Calculated properties

1. TiVN2 [I41/amd], (001) surface: r2SCAN work function 3.01 eV
2. AlPd₅Co₂S₂ [I4/mmm]: r2SCAN V/N 14.1 Å3/atom
3. BiLaO₂ [Cccm]: r2SCAN ΔHf -2.53 eV per atom
4. NiTi₄Si [P4/mcc]: r2SCAN shear elastic modulus 54 GPa, Young's modulus E 143 GPa
5. Zr₄Sb₂O₁₁ [C2/c]: r2SCAN volumetric mass density 5.86 g cm⁻³, energy relative to competing phases 37 meV/atom, cohesive energy of the solid 6.49 eV per atom
6. BaNb2Co2As4 [Pmna]: r2SCAN+rVV10 (remark: the magnetic order is undecided) site magnetic moment (max.) 1.16 Bohr magnetons, magnetisation μ0M 0.00 T, absolute DOS spin polarization at EF 0.00 %, energetic preference for ferromagnetism over the lowest-lying alternative ordering -2 meV per magnetic atom
7. In₄B [C2/m]: r2SCAN volumetric mass density 6.88 g cm⁻³, cohesive energy of the solid 3.09 eV per atom, DOS at EF 0.37 per eV per atom
8. Ta₃Li₆Cl₁₃(210) [Fm-3m]: r2SCAN (remark: perhaps lowered by a distortion) surface energy 0.11 J/m2
9. Ti₅Mg₃N₄ [P6₃/mmc]: r2SCAN total magnetic moment per atom 0.00 μB/atom
10. CuAuS [Cmcm]: r2SCAN V/N 18.6 Å3/atom
11. CuTi₃ [Pm-3n]: r2SCAN V/N 15.4 Å3/atom; vs experiment: CuTi3 (P4/mmm): volume 15.53 Å³/atom (diffraction)
12. Al₂Ba₂Se₅ [Pbca]: r2SCAN volumetric mass density 4.27 g cm⁻³, energy relative to competing phases 48 meV/atom, cohesive energy of the solid 4.33 eV per atom
13. Ga₆CrTi₁₁ [P-31m]: r2SCAN ΔHf -0.42 eV per atom
14. TiAl₂Te₅ [C2/m]: PET-OMat, harmonic, on a structure that the potential relaxed and DFT didn't minimum optical mode frequency at Γ from a machine-learning force field (MLFF, imaginary modes negative) 18 cm-1, highest Γ-point phonon frequency without LO-TO splitting (machine-learning potential) 361 cm-1, phonon ω_min over cell-doubling q (ML potential, < 0 if imaginary) 6 cm-1, largest imaginary phonon frequency from a machine-learning potential (given as negative, 0 if none) 0 cm-1, highest phonon frequency from a machine-learned interatomic potential 363 cm-1, average vibrational frequency calculated with a machine-learned force field 144 cm-1
15. TiNi₃Te₅ [P-1]: r2SCAN+rVV10 volumetric mass density 7.00 g cm⁻³, energy relative to competing phases 35 meV/atom, cohesive energy of the solid 3.97 eV per atom, DOS at EF 0.63 per eV per atom
16. IrSe₂ [P-3m1]: r2SCAN+rVV10 volumetric mass density 9.78 g cm⁻³, cohesive energy of the solid 4.66 eV per atom, DOS at EF 0.593 per eV per atom
17. CoSiB₂O₆ [R-3]: r2SCAN+U shear elastic modulus 110 GPa, Young's modulus E 279 GPa
18. Al₂Ge₃N₄ [R-3m]: r2SCAN total magnetic moment per atom 0.00 μB/atom
19. Co₂TaAs₃ [Pmn2₁]: r2SCAN+rVV10 (remark: the magnetic order is undecided) total magnetic moment per atom 0.09 μB/atom
20. WMn₂Cu₂Te₆ [P-42₁m]: r2SCAN+rVV10 site magnetic moment (max.) 4.07 Bohr magnetons, magnetisation μ0M 0.00 T, energetic preference for ferromagnetism over the lowest-lying alternative ordering -471 meV per magnetic atom
21. Ba₂AsN₃ [Cmcm]: r2SCAN ΔHf -0.56 eV per atom
22. RuFeCaO₄ [Pnma]: r2SCAN+U ΔHf -1.94 eV per atom
23. SrCa2BiN3 [Cmmm]: r2SCAN computed E_gap 0.00 eV
24. chalcopyrite MgSiAs₂: r2SCAN+rVV10 total magnetic moment per atom 0.00 μB/atom
25. Sn₃InLiK₂Cs₂ [Cc]: r2SCAN volumetric mass density 3.70 g cm⁻³, energy relative to competing phases 11 meV/atom, cohesive energy of the solid 2.22 eV per atom
26. MoThHgSe₆ [P-4]: r2SCAN+rVV10 V/N 29.5 Å3/atom
27. NiFeHfO5 [P21/c]: r2SCAN+U site magnetic moment (max.) 3.92 Bohr magnetons, energetic preference for ferromagnetism over the lowest-lying alternative ordering -50 meV per magnetic atom
28. Ti₃BO [Cmcm]: PBEsol computed E_gap 0.00 eV
29. Ti₂PtTe₄ [R-3m]: r2SCAN+rVV10 V/N 25.7 Å3/atom
30. MoGaZnO₄ [P4₃22]: r2SCAN volumetric mass density 6.50 g cm⁻³, cohesive energy of the solid 4.91 eV per atom
31. MnN [Fm-3m], spin polarisation off: r2SCAN ΔHf 0.16 eV per atom
32. Fe10O13(OH)2Br2 [C2]: r2SCAN+U+rVV10 site magnetic moment (max.) 3.90 Bohr magnetons, magnetisation μ0M 0.00 T, energetic preference for ferromagnetism over the lowest-lying alternative ordering -252 meV per magnetic atom